DFT results

Compound  Symmetry  System  Theory  Remark  Result  expt.
monoclinic Sc₃In₂Te₆  C2/m, No. 12  -  HSE06 hybrid DFT  doubtful: it includes the strain energy of another functional's geometry  formation energy -1.1 eV/atom  -
trigonal Ta₃TiV₂C₆  P3m1, No. 156  neutral Ti-on-Ta antisite defect (Ti_{Ta}) (site 1 of 3), relative to the pure elements, supercell of 48 atoms  r2SCAN meta-GGA  -  formation energy -1.0 eV  -
tetragonal tantalum phosphide (TaP)  I4₁md, No. 109  neutral interstitial C atom (Cᵢ), 36-site supercell, μ_Ta at the Ta-rich limit  r2SCAN meta-GGA  doubtful  formation energy 3.3 eV  -
tetragonal ZrAg₂  I4/mmm, No. 139  (100) facet, 7.0 Å thin film  HSE06 hybrid DFT  -  calculated band gap 0.0 eV  -
monoclinic ordered Zr₀.₅Ti₁.₅B  Cm, No. 8  -  SevenNet-l3i5 (machine-learned potential)  -  transverse speed of sound in a polycrystal 3.407 km/s; elastic Debye temperature 470.8 K  -
tetragonal Ag₂₃AuSn₈  P4/mmm, No. 123  -  HSE03  doubtful  density of states within about 0.4 eV of the Fermi level 0.257 states/eV per atom  -
Z-phase NbCrN  -  substitutional Co impurity at the Cr site (CoCr), 1-in-8 replacement  HSE06 hybrid DFT  doubtful  net spin moment of the cell 4.511 μB; largest spin moment on one atom 2.591 μB  -
hexagonal NaIBr₂  P6₃/mmc, No. 194  substitutional Se impurity at the Br site (SeBr), 1-in-16 replacement  DFT (PBEsol)  -  net spin moment of the cell 1 μB; largest spin moment on one atom 0.291 μB  -
cubic erbium monosulfide (ErS)  Fm-3m, No. 225  -  MACE-MPA-0 (machine-learned potential)  not the ground state  volume 20 Å³/atom  volume 20.15 Å³/atom (diffraction)
trigonal ordered Cs₁.₅Rb₁.₅Bi  P3m1, No. 156  (11-20) facet, 6.4 Å thin film  HSE06 hybrid DFT  -  calculated band gap 0.3 eV  -
TiNi4P2  P42/mnm  (001) surface, 8.8 Å film  r2SCAN meta-GGA  -  density of states within about 0.2 eV of the Fermi level 0.818 states/eV per atom  -
tetragonal Ca₂La₄As₃N₂  I4/mmm, No. 139  -  HSE06 hybrid DFT  -  density of states within about 0.4 eV of the Fermi level 0.195 states/eV per atom  -
SrPdP  P63/mmc  (11-20) surface, 4.1 Å film  BLYP  -  calculated band gap 0.0 eV  -
cubic WAl  Fd-3m, No. 227  (110) facet, 8.8 Å thin film  DFT (PBEsol)  -  surface energy 2.4 J/m2  -
Mg6CuGaO8  P4/mmm  neutral Cu-on-Mg antisite (site 1 of 3), 32-atom cell  r2SCAN+D4  -  density of states within about 0.4 eV of the Fermi level 0.192 states/eV per atom  -
orthorhombic Cr₄Cu₂CN  Pmm2, No. 25  -  PET-OMat-S (machine-learned potential)  -  volume 11 Å³/atom  -
monoclinic ZnSn₄  C2/c, No. 15  neutral interstitial Ar atom (Arᵢ), 30 atoms per supercell  optPBE-vdW  doubtful: the cells may differ in a second way, such as a distortion that only some of them made, so their differences needn't come from the stated change  density of states within about 0.4 eV of the Fermi level 0.454 states/eV per atom  -
orthorhombic TiCo₂NiSi₂  Pmn2₁, No. 31  neutral Ni-on-Ti antisite defect (NiTi), 24 atoms per supercell  DFT-LDA  -  density of states within about 0.4 eV of the Fermi level 0.727 states/eV per atom  -
orthorhombic MgCd₂S₃  Immm, No. 71  (010) facet, 10.7 Å thin film  DFT (PBEsol)  -  surface energy 0.4 J/m2  -
MgPb2SnTe4  P2/m  -  HSE06 hybrid DFT  -  calculated widest gap near the Fermi level 0.424 eV; calculated gap between filled and empty levels 0.424 eV  -
Ga4Al2PAs5  R3  Te substituting for As (site 2 of 3), 1 in 20  r2SCAN+D4  -  substitution energy 1.3 eV  -
orthorhombic RbTlAu₂I₄  I222, No. 23  (001) facet, 8.7 Å thin film  HSE06 hybrid DFT  -  mean distance to the nearest neighbour 2.836 Å; distance between the film's outermost nuclei 8.139 Å; shortest distance between two atoms 2.577 Å  -
orthorhombic WRh  Pmma, No. 51  (100) facet, 11.0 Å thin film  rev-vdW-DF2  -  density of states within about 0.2 eV of the Fermi level 0.805 states/eV per atom  -
rhombohedral Ba₃FeO₄  R-3c, No. 167  neutral interstitial Ar atom (Arᵢ), 32 atoms per supercell  r2SCAN meta-GGA  -  calculated widest gap near the Fermi level 1.486 eV; calculated gap between filled and empty levels 1.486 eV  -